First-principles data

SrBi2S4 (space group R-3m) / rev-vdW-DF2 / volume 26.5 Å³/atom
monoclinic NiO₄W, +1% biaxial strain in the (010) plane / GGA-PBEsol / volume 10.5 Å³/atom; vs observed: unstrained NiO4W (P2/c): volume = 10.65 Å³/atom (diffraction)